Crystal	Symmetry	Case	experiment	Functional	Remark	Result
CrRh3	No. 194	double counting: fixed, bands: r2scan, kelvin: 600	-	r2SCAN+DMFT at 600 K with a fixed double counting, paramagnetic, with an assumed rate for phonons	with mostly assumed scattering	electrical resistivity at 600 K from dynamical mean-field theory 30 μΩ·cm
ScVCoB6	No. 51	(013)-oriented surface, nonmagnetic calculation	-	r2SCAN	-	γ_surf 2.32 J/m²
cubic GaAs	-	-	-	HSEsol	-	net spin moment 0.00 μB per atom
CsCuO2	No. 63	temperature: 300	-	r2SCAN+U	-	lattice thermal conductivity along the most conductive direction at 300 K (BTE, r2SCAN+U) 11.67 W/m-K; average lattice thermal conductivity of the isotopically pure crystal at 300 K (BTE, r2SCAN+U) 4.76 W/m-K; Γ_4ph/Γ_total of heat-carrying phonons at 300 K (r2SCAN+U, BTE) 17.6 %; MFP above which phonons contribute half of κ_L at 300 K from the Boltzmann transport equation with r²SCAN+U 8.6 nm; κ_ph,a (300 K, r2SCAN+U BTE) 1.13 W/m-K; lattice contribution to the thermal conductivity along b at 300 K (Peierls–Boltzmann equation, r2SCAN with a Hubbard U correction) 1.20 W/m-K
MgAu2HfS4	C2/c	-	-	HSEsol	-	static dielectric constant ε_0 12.3
BiPo5Te4	No. 166	-	-	r2SCAN+rVV10	-	ρ_calc 8.47 g/cm3; cohesive energy per atom 2.51 eV per atom; electronic DOS g(E_F) 0.537 per eV per atom
(SF3)(BF4)	No. 146	-	(SF3)(BF4) (Pnma): volume = 13.77 Å³/atom (diffraction)	HSEsol	-	V/N 18.9 Å³/atom
Be4SiC3	No. 115	-	-	r2SCAN	-	ρ_calc 2.73 g/cm3; decomposition energy ΔE_d (compound minus competing phases) 34 meV per atom; cohesive energy per atom 5.60 eV per atom
MnFe6Ge2	P-3m1	(0001) surface	-	r2SCAN	-	γ_surf 2.09 J/m²
Rb2PtC2	No. 91	-	-	r2SCAN	-	net spin moment 0.00 μB per atom
BeGa2Se4	I-4	-	-	r2SCAN	-	high-frequency dielectric constant ε_∞ (r2SCAN) 6.74
Ga2(SeO4)3	R-3	-	-	HSE06	-	calculated band gap 4.96 eV
CaCuNiO4	No. 62	(101)-oriented surface	-	r2SCAN	-	γ_surf 1.17 J/m²
HgZnTi2O6	No. 146	-	-	r2SCAN	-	net spin moment 0.00 μB per atom
Sr3MgO	No. 221	-	-	r2SCAN+rVV10	-	formation enthalpy -1.18 eV per atom
Sr4Ge3O10	No. 139	-	-	r2SCAN	-	incompressibility 162 GPa